Computed values

* zinc-blende aluminum phosphide, -1.5% uniaxial strain along [110]: GW (G0W0@PBE) calculated Eg^dir 4.079 eV; vs measured: unstrained AlP (F-43m): smallest direct gap = 3.6 eV (298 K, at zone centre)
* Al₂NP in #160: TPSS (remark: doubtful: it includes the strain energy of another functional's geometry) E_form -0.71 eV/atom
* SnPb₂SiGe₄ in #38, +1.5% biaxial strain in the (010) plane: LDA calculated bandgap energy 0.00 eV
* GaNi2Al in Fm-3m: vdW-DF-cx (remark: without LO-TO splitting) highest optical phonon frequency at Γ 310 cm⁻¹
* LaYAl2O6 in R32, -0.5% biaxial strain in the (0001) plane: PBE strain-induced change in total energy 0.860 meV per atom, average in-plane stress (tensile positive) -2.251 GPa
* Ti₃Hf₂C₂N₃ in #8: PBEsol distance from nitrogen to the closest atom in its first coordination shell 2.144 angstrom, largest N–ligand distance in the first coordination shell 2.254 angstrom
* SbAsN2, sheet, +2.25% biaxial strain in its plane: HSE06@PBE calculated Eg^dir 2.598 eV
* AuAg3In3Ga in Amm2, -3% biaxial strain in the (010) plane, other dimensions held: PBE mean NN distance 2.864 angstrom, distance from gold to the closest atom in its first coordination shell 2.877 angstrom, largest Au–ligand distance in the first coordination shell 3.155 angstrom
* wurtzite copper(I) chloride, +1.6% uniaxial strain along [1-100], other dimensions held: PBE mean NN distance 2.348 angstrom, distance from copper to the closest atom in its first coordination shell 2.348 angstrom, largest Cu–ligand distance in the first coordination shell 2.368 angstrom
* CoAuSn8 in C222: PET-OMat-S (machine-learned potential) average volume per atom 24.5 Å3/atom
* 3R-silver indium oxide: PBE+D3(BJ) calculated Eg^dir 0.869 eV; vs measured: smallest direct gap = 3.0 eV (3-layer polytype, powder, diffuse reflectance)
* ZrTi4N5 in Immm, at 1.5 GPa: AM05 density of states within about 0.2 eV of the Fermi energy 0.387 states/eV per atom
* ZrVS4 in P-3m1, +1% biaxial strain in the (0001) plane: r²SCAN total magnetic moment per atom 0.17 μB/atom
* α-Ga4GeO8 in C2/m, at 3 GPa: BLYP hole effective mass (harmonic mean over directions) 3.172 mₑ
* ZnSnSe₂ in #6: PBEsol (remark: without LO-TO splitting) highest optical phonon frequency at Γ 210 cm⁻¹
* Ga₂Al₂SbPAs₂ in #39, -3% biaxial strain in the (010) plane: MACE-MPA-0 (machine-learned potential) average volume per atom 23.2 Å3/atom
* cubic perovskite SrNbO3 in Pm-3m: PBE average volume per atom 13.4 Å3/atom; vs measured: SrNbO3 (Pnma): volume = 13.07 Å³/atom (diffraction)
* SrPbF₄ in #166: SevenNet-l3i5 (machine-learned potential) lowest q = 0 optical phonon frequency ν_opt (minus sign if imaginary) 63.72 cm⁻¹
* zinc selenide (ZnSe): r²SCAN (remark: doubtful: it includes the strain energy of another functional's geometry) E_form -0.85 eV/atom; vs measured: formation enthalpy = -163 kJ/mol (298 K)
* V₂TaNbS₈ in #12: r²SCAN density of states within about 0.4 eV of the Fermi energy 0.650 states/eV per atom
* zeta phase FeZn₁₃, +1.5% biaxial strain in the (001) plane: AM05 average volume per atom 13.5 Å3/atom; vs measured: unstrained FeZn13 (C2/m): volume = 14.66 Å³/atom (293 K, diffraction)
* α-cristobalite germanium dioxide, +0.5% uniaxial strain along [110]: PBE0@PBE calculated Eg^dir 6.074 eV; vs measured: unstrained GeO2 (rutile, P42/mnm): band gap = 4.6 eV (single crystal, spectroscopic ellipsometry)
* KTlH4N2 in Pm: LDA E_form -0.34 eV/atom
* Hf₂TiNbN₄ in #160, -2% biaxial strain in the (0001) plane: PBE density of states within about 0.2 eV of the Fermi energy 0.336 states/eV per atom
* InGa3O6 in Cm, at 12 GPa: HSE06@PBE calculated Eg^dir 3.870 eV; vs measured: In0.5Ga1.5O3 (alloy, monoclinic beta-Ga2O3 type (dominant), C2/m): band gap = 4.55 eV (film)
* NaMgGaO₃ in #15: PBEsol average volume per atom 11.7 Å3/atom
* Zn₄SSe₂Te in #156: PBE (remark: without LO-TO splitting) highest optical phonon frequency at Γ 294 cm⁻¹
* Ba₂SnTiO₆ in #225, -2% biaxial strain in the (001) plane: PBE low-frequency dielectric constant 37.1
* zinc-blende BeS in F-43m: PBEsol E_form -1.12 eV/atom; vs measured: formation enthalpy = -56.1 kcal/mol (sphalerite, powder)
* Ti6Ni7Ga16 in Fm-3m: PBE cell length a 11.88 angstrom
* ordered NiGe₀.₂₅Si₀.₇₅ in #6: PBE E_form -0.44 eV/atom
* SnPbGe₂ in #115: PW91 (remark: doubtful: it includes the strain energy of another functional's geometry) E_form 0.16 eV/atom